DFT results

[optB88-vdW] Cu2CdHfSe4 (space group I-42m), +1% uniaxial strain along [001]: calculated electronic band gap = 0.9 eV
[WC] Co1 Re1 Si1 (space group P6̄2m): calculated electronic band gap = 0.0 eV
[HSE06+D3] C₂H₇N₃O₂ (space group P1̄): calculated electronic band gap = 5.2 eV
[HSE06 hybrid DFT] Ba2CaRuS6 (space group I4/m): calculated electronic band gap = 1.3 eV
[mBEEF] Ca1 In2 Sb1 (space group P4/mmm), under 3 GPa pressure: calculated electronic band gap = 0.0 eV
[r2SCAN meta-GGA] palmierite-type K₂PbMo₂O₈: calculated electronic band gap = 3.7 eV
[DFT-LDA] double perovskite Ba₂CdWO₆ (space group Fm3̄m), under 6 GPa pressure: calculated electronic band gap = 3.2 eV
[HSE06 hybrid DFT] Cu1 Ge1 La3 S7 (space group P6₃): calculated electronic band gap = 2.7 eV [experiment: band gap 2.57 eV]
[PBE0-1/3] Au2HgSiSTe3 (space group Cm): calculated electronic band gap = 1.9 eV
[r2SCANh] ZrPt2Se5Te (space group Cm): calculated electronic band gap = 1.0 eV
[SCAN0] Cu2 Li1 S4 Sb1 (space group I4̄2m): calculated electronic band gap = 2.0 eV
[HSE06 hybrid DFT] O4 Rb3 Re1 (space group Imm2), at the lattice parameters of Cs₃ReO₄: calculated electronic band gap = 3.0 eV
[HSE06+D3] xenon (space group P6₃/mmc), under 2 GPa pressure: calculated electronic band gap = 7.5 eV [experiment: Xe (Fm-3m) at ambient pressure: optical gap 8.37 eV (n=1 exciton in vacuum-ultraviolet absorption)]
[r2SCAN meta-GGA] C3 Ta1 Ti3 (space group Cmcm), under biaxial strain of +1.6% in the (010) plane: calculated electronic band gap = 0.0 eV
[r2SCAN meta-GGA] Cu1 La3 Se7 Ti1 (space group P6₃): calculated electronic band gap = 1.6 eV
[GW (G0W0@r2SCAN)] Fe1 Ga1 I6 (space group Cm), under 1 GPa pressure: calculated electronic band gap = 2.8 eV